monoclinic CoNi<sub>2</sub> (space group No. 15), (1 1 0) surface, 10.6-Å-thick slab
functional: HSE06
calculated band gap: 0.00 eV

tetragonal Ta<sub>2</sub>Mo<sub>3</sub> (space group No. 123)
functional: HSE12s
calculated band gap: 0.00 eV

monoclinic Ba<sub>2</sub>Zn<sub>3</sub>HgAl<sub>2</sub>Ge<sub>2</sub> (space group No. 5)
functional: BLYP
calculated band gap: 0.00 eV

SrCaAg2As2 (space group P-3m1), (11-20) surface, 6.7 Å film
functional: PBEsol
calculated band gap: 0.00 eV

tetragonal ordered Hf<sub>0.2</sub>Ti<sub>0.8</sub>C (space group No. 139), (1 1 0) surface, 6.6-Å-thick slab
functional: HSE06
calculated band gap: 0.00 eV

tetragonal BiOCl
functional: PBE0@PBE
calculated band gap: 4.27 eV
lab value: band gap 3.21 eV (undoped)

monoclinic Ba<sub>2</sub>SiO<sub>4</sub> (space group No. 11), (0 1 0) surface, 8.5-Å-thick slab
functional: HSE06
calculated band gap: 4.64 eV

tetragonal BaAg<sub>4</sub>Sb<sub>2</sub> (space group No. 136), (1 0 0) surface, 8.5-Å-thick slab
functional: HSE06
calculated band gap: 0.00 eV

CuFeS2 (space group I-42d)
functional: PBEsol
remark: not the ground state; doubtful
calculated band gap: 0.00 eV
lab value: band gap 0.53 eV (chalcopyrite, 298 K)

monoclinic SnPtSSe<sub>3</sub> (space group No. 8)
functional: HSE06+D3
calculated band gap: 1.04 eV

tetragonal Ga<sub>2</sub>GeTe (space group No. 122), (1 1 0) surface, 4.2-Å-thick slab
functional: HISS
calculated band gap: 1.89 eV

tetragonal IrRhGe<sub>4</sub> (space group No. 141), (1 0 0) surface, 8.3-Å-thick slab
functional: r2SCAN-L
calculated band gap: 0.00 eV

rhombohedral KO<sub>3</sub>Br (space group No. 160), (11-20) surface, 8.9-Å-thick slab
functional: HSE06@PBE
calculated band gap: 5.67 eV

La3GeN (space group P4/mbm)
functional: r2SCAN-L
calculated band gap: 0.00 eV

ilmenite-type MgGeO<sub>3</sub> (space group No. 148)
functional: HSE06
calculated band gap: 6.00 eV
lab value: MgGeO3 (Pbca): optical gap 5.68 eV (polycrystal, 295 K, diffuse reflectance)

orthorhombic KLiCu<sub>2</sub>Br<sub>4</sub> (space group No. 23)
functional: HSE06
calculated band gap: 3.45 eV